formula	space group	experiment	method	volume [Å³/atom]
orthorhombic HfTiO4	Pmma	-	r2SCAN	12.6
face-centered cubic Au	-	volume 16.96 Å³/atom (diffraction)	EAM (force field)	17.0
orthorhombic ZnSiN2	-	-	PBEsol	10.3
K2NiF4-type Ba2SnO4	-	volume 16.17 Å³/atom (diffraction)	LDA	16.0